SrBi2O6 (space group P-31m) / PET-MAD-S 1.6 (machine-learned potential) / V/N 16 A^3/atom [measured: volume = 15.77 Å³/atom (diffraction)]
ZnO (space group F-43m), at 3 GPa / PET-MAD-S 1.6 (machine-learned potential) / V/N 12 A^3/atom [measured: ZnO (P63mc) at ambient pressure: volume = 11.80 Å³/atom (diffraction)]
AgAlCr4S8 (space group F-43m) / MACE-MPA-0 (machine-learned potential) / V/N 19 A^3/atom
NbVNi6 (space group C2/m), +2% uniaxial strain along [001] / PBEsol / V/N 11 A^3/atom
PdNiSi2 (space group Pmn21) / PET-OMat-S (machine-learned potential) / V/N 14 A^3/atom
O4TiW (space group Pnc2) / SevenNet-0 (machine-learned potential) / V/N 11 A^3/atom
willemite-II N4Si3, biaxial ε_∥ = -1%, (001) plane / PBEsol / V/N 10 A^3/atom [measured: unstrained N4Si3 (P63/m): volume = 10.39 Å³/atom (150 K, diffraction)]
SSe7Sn2Ti2 (space group P3m1), uniaxial strain ε = +2.4% along [11-20] / rev-vdW-DF2 / V/N 24 A^3/atom